Simulation summary

compound, symmetry, system, method, cell volume per atom [Å^3/atom], measured
rhombohedral AsNa7Pd3, #160, no spin, r²SCAN, 27.3, -
tetragonal BeMgPt2, #123, -, r²SCAN, 13.4, -
hexagonal Ir3Y5, #193, -, r²SCAN, 23.4, -
orthorhombic Li2O2, #59, -, r²SCAN, 8.1, Li2O2 (P63/mmc): volume 8.37 Å³/atom (diffraction)
C3SeCl, Pma2, -, r2SCAN+D4, 17.5, -
rhombohedral AlCOY, #166, -, r2SCAN+rVV10, 13.3, -
monoclinic FO2RbSe, #9, -, r²SCAN, 18.5, -
tetragonal KO4Re, #88, -, r²SCAN, 16.9, volume 16.92 Å³/atom (diffraction)
TlSe, Fm-3m, -, PBEsol, 26.2, TlSe (I4/mcm): volume 28.02 Å³/atom (diffraction)
rhombohedral CdInLiS2, #160, -, r²SCAN, 22.2, -
monoclinic Ni3P4V5, #6, -, r²SCAN, 11.8, -
NbSe4, C2/c, -, r²SCAN, 26.1, -